crystal; space group; system; theory; remark; result; experimental value
NiPd₂CoFe₂; Amm2; +1.5% uniaxial strain parallel to [010]; EAM (force field); -; V/N 12.7 Å^3/atom; -
O3-lithium manganese(III) oxide; R-3m; -; DFT-PBE; not the ground state; magnetization M 1.00 μB per atom; -
Pt5Al3; Pbam; +2.4% biaxial strain in the (001) plane; DFT-PBE; -; mean density of states in a window of roughly ±0.4 eV centred on E_F 0.267 states/eV per atom; -
ordered AlSe₀.₅S₀.₅; -; nanosheet; PBE0@PBE; -; IP 6.11 eV; -
Ti₂ZrN₃; I4/mmm; biaxial ε_∥ = -2%, (001) plane; DFT-PBE; -; "mean density of states in a window of roughly ±0.2 eV centred on E_F 0.381 states/eV per atom; elastic strain energy 17.38 meV/atom; half-trace of the in-plane stress tensor (compression negative) -13.96 GPa"; -
Al₂ScBN₄; Pm; -; PET-MAD-S 1.6 (machine-learned potential); -; formation energy per atom -1.37 eV atom⁻¹; -
Cr₄BaO₉; P-6c2; -; DFT-r2SCAN; -; largest local spin magnetic moment μ_spin 2.880 μB; -
bcc tungsten; -; -; EAM (force field); -; bulk modulus 308 GPa; bulk modulus 314 GPa (bcc)
In₃Sb₃P₄As₂; Cm; -; DFT-r2SCAN; -; mean density of states in a window of roughly ±0.4 eV centred on E_F 0.195 states/eV per atom; -
K4CdP2; R-3m; +1.6% uniaxial strain along [11-20]; HSE06@PBE; -; calculated energy band gap 1.43 eV; -
indium antimonide (InSb); Immm; biaxial ε_∥ = -0.5%, (100) plane; DFT-PBE; -; V/N 28.3 Å^3/atom; unstrained InSb (F-43m): volume 34.12 Å³/atom (diffraction)
Nb2ReMoS8; -; sheet; revPBE; -; mean density of states in a window of roughly ±0.2 eV centred on E_F 0.310 states/eV per atom; -
ordered Al₀.₇₅Ga₀.₂₅P; Cm; +1.2% uniaxial strain parallel to [010]; DFT-PBEsol; -; "largest Al–ligand distance in the first coordination shell 2.377 angstrom; ⟨ε_⊥⟩ -0.305 %"; -
B2 AuMg; -; biaxial ε_∥ = -1.5%, (111) plane; DFT-PBE; -; lowest optical phonon frequency at Γ (imaginary shown as negative) 182.5 1/cm; -
Mg2ZnO3; P3m1; P3m1 order with 17% unlike pairs; DFT (LDA); -; formation energy per atom -2.57 eV atom⁻¹; -
ordered MgS₀.₅Se₀.₅; P3m1; -; DFT-PBE; -; "elastic stiffness coefficient c33 75.05 GPa; elastic stiffness coefficient c44 16.42 GPa; polycrystalline Poisson's ratio ν (Hill average) 0.342; polycrystalline longitudinal sound velocity 5.254 km/s; transverse elastic wave velocity in the polycrystal 2.573 km/s; θ_D from elastic constants 294.6 K"; -
Li6MnNi2O6; C2/c; -; DFT-r2SCAN; -; magnetization M 0.00 μB per atom; -
ordered Hf₀.₂₅Zr₀.₇₅Se₂; P-43m; -; DFT-r2SCAN; doubtful: it includes the strain energy of another functional's geometry; formation energy per atom -1.27 eV atom⁻¹; -
In2SbP; P-4m2; -; PET-OMAD-S (machine-learned potential); -; "elastic stiffness coefficient c44 29.72 GPa; polycrystalline Poisson's ratio ν (Hill average) 0.301; empirical Vickers hardness estimate 3.541 GPa; polycrystalline longitudinal sound velocity 3.927 km/s; transverse elastic wave velocity in the polycrystal 2.095 km/s; θ_D from elastic constants 225.0 K"; -
ordered HfTa₀.₅Nb₀.₅C₂; Cmmm; -; PET-MAD-S 1.6 (machine-learned potential); -; total energy with respect to the P2/m-ordered phase 14.94 meV/atom; -
Zn₂Hg₃PbS₆; P3m1; -; GLLB-SC; -; effective mass of electrons 0.15 mₑ; -
GaAlNP; P3m1; at 1.5 GPa; DFT-PBEsol; -; volume strain ε_V -1.321 %; -
wurtzite AlN; P63mc; +2.4% biaxial strain in the (11-20) plane, other dimensions held; DFT-PBEsol; -; "mean distance to the closest neighbouring atom 1.917 angstrom; min. Al–1NN distance 1.917 angstrom; largest Al–ligand distance in the first coordination shell 1.938 angstrom"; -
Ge3P4; Fd-3m; -; DFT-PBEsol; -; V/N 19.2 Å^3/atom; -